Crystal, Space group, System, Functional, Result, observed
TiRhAs, Pnma, compare: structure, LDA, DFT-LDA atomic volume 14.33 Å3/atom; E_f (LDA) -0.953 eV per atom, volume 14.88 Å³/atom (diffraction)
YCuO3, Pbcm, compare: mixture, LDA, DFT-LDA atomic volume 11.53 Å3/atom; E_f (LDA) -2.386 eV per atom, -
MnFe4CoRh2, P4mm, compare: elements, LDA, DFT-LDA atomic volume 10.77 Å3/atom; E_f (LDA) 0.105 eV per atom; largest atomic magnetic moment in the local density approximation 1.60 Bohr magnetons, -